When MgZn₄Se₅ [I-4m2, #119] (biaxially strained by -4.5% in the (001) plane, cell otherwise fixed) is calculated with DFT-PBEsol, the static ε_r is 8.8.
We ran r2SCAN+D3(BJ)-ATM on Nb7MoC4 [P3m1] and found that its cell volume per atom is 13.8 Å^3/atom.
We ran HSEsol on Fe₂RuAl₃ [P4/mmm, #123] (remark: doubtful: it relaxed to a cell whose proportions differ from the given one's by over 8%) and found that its D(E) averaged from about 0.2 eV below to about 0.2 eV above E_F is 0.284 states/eV per atom, its spin polarization P close to the Fermi level is -20.18 % and its highest spin magnetic moment among all atomic sites is 2.627 Bohr magnetons.
When NaMoTl₂F₆ [Fm-3m, #225] ((111)-plane biaxial strain: +2%) is calculated with DFT-PBEsol, the cell volume per atom is 16.0 Å^3/atom. As measured, unstrained NaMoTl2F6 (Fm-3m) has a volume of 16.17 Å³/atom (diffraction).